C4H8AgNO4S2 (P21/c): calculated and measured properties

Volume. Calculations give 10.06 Å³/atom with r2SCAN+rVV10. In the lab it is 10.65 Å³/atom (296 K, diffraction).